Compound	Space group	Method	Computed band gap [eV]	expt.
Ti3NbC3N	Amm2	AM05	0.00	-
copper(I) nitrate	R-3c	HSEsol	1.91	-
TaAlN	P4/nmm	HISS+SOC	0.00	-
scheelite lutetium orthovanadate	-	RS-DDH+SOC	4.58	LuVO4 (I41/amd): band gap = 3.79 eV (normal-incidence reflectance maximum)